How well do first-principles methods describe CeRh2Si2 (I4/mmm)?

Lattice constant a: calculated: PBEsol 4.039 Å | expt.: 4.09 Å (ThCr2Si2-type tetragonal, literature value)
Lattice constant c: calculated: PBEsol 10.03 Å | expt.: 10.18 Å (ThCr2Si2-type tetragonal, literature value)
Bulk modulus: calculated: r²SCAN 138 GPa | expt.: 139 GPa (295 K, X-ray powder diffraction to 13 GPa)